Simulation summary

r2SCAN run on Cu2Gd (Imma), +1.5% biaxial strain in the (001) plane finished: net moment = 2.48 μB per atom
vdW-DF2 run on AlFe4VSi2 (R3m), R3m order with 25% unlike pairs (remark: doubtful: it includes the strain energy of another functional's geometry) finished: energy relative to the R-3m order with 100% unlike pairs = 83.60 meV/atom
HSE06 run on Sn2Au2Ag2SrBaSe8 (P2) finished: calculated smallest direct gap = 1.228 eV
r2SCAN run on V2CSb (P6_3/mmc) finished: calculated band gap = 0.00 eV
PBEsol run on Ni7Sb (Fm-3m) finished: net moment = 0.21 μB per atom
SCAN run on Ni2Pd2TiHf2Sb4 (Pm), at 16 GPa finished: density of states within about 0.4 eV of the Fermi level = 0.348 states/eV per atom
PET-MAD-S 1.6 (machine-learned potential) run on GaW3C2 (P6_3/mmc), -1.6% biaxial strain in the (0001) plane finished: volume = 12.2 Å³ per atom
optB88-vdW run on La2RbTlO4 (P-6m2) finished: lowest optical phonon at the zone centre (negative if imaginary) = 32.05 cm⁻¹
r2SCAN+D3(BJ) run on C6H14O5 (C2), at 1.5 GPa (remark: without LO-TO splitting) finished: top optical phonon = 3362 cm⁻¹
PBEsol run on Al3Ga3InSb7 (R3m) finished: bulk modulus = 51 GPa
r2SCAN+D3(BJ)-ATM run on thoreaulite (SnTa2O6), +1% uniaxial strain along [010] finished: volume = 12.9 Å³ per atom [observed: unstrained SnTa2O6 (Cc): volume 12.85 Å³/atom (diffraction)]
DD-r2SCANH run on Sr2TeI2 (P-3m1) finished: calculated smallest direct gap = 4.906 eV, median energy of the optical transitions = 7.900 eV
PET-OMat-S (machine-learned potential) run on AlPdLa (Pnma) (remark: without LO-TO splitting) finished: top optical phonon = 244 cm⁻¹
PBEsol+DMFT run on Fe5Ni6Al (Immm), +0.75% uniaxial strain along [001] finished: largest lasting moment of a d shell in the paramagnet = 2.151 μB, largest instantaneous moment of a d shell = 2.538 μB
PET-OMat-S (machine-learned potential) run on AlIn3P4 (R-3m), +3% uniaxial strain along [0001], other dimensions held finished: energy relative to the unstrained cell = 6.492 meV/atom, uniaxial stress, positive in tension = 3.433 GPa
r2SCAN run on In2CoNi2 (P3m1) finished: density of states within about 0.2 eV of the Fermi level = 0.569 states/eV per atom, spin polarisation near the Fermi level = -19.19 %, largest spin moment on one atom = 1.766 μB
r2SCAN run on galena (PbS) (Fm-3m) finished: volume = 26.6 Å³ per atom [observed: volume 25.91 Å³/atom (150 K, diffraction)]
r2SCAN run on MoLi2NaO4 (P-42_1m) finished: net moment = 0.11 μB per atom
rVV10 run on C4H8N2O2Se (P-1) finished: calculated smallest direct gap = 2.272 eV
HSEsol run on Al3Ga4N7 (R3m) finished: mean electron mass = 0.35 electron masses
PBEsol+U run on MoV2O8 (Cmm2), -1.5% uniaxial strain along [100] finished: mean electron mass = 1.06 electron masses
PBEsol+DMFT run on FeMnV2Ta4 (P4/mmm) finished: calculated band gap = 0.00 eV
LDA run on Nb2W2C3 (C2/m) finished: density of states within about 0.2 eV of the Fermi level = 0.415 states/eV per atom
PBEsol run on TaNb3O8 (Pmmm) finished: volume = 11.7 Å³ per atom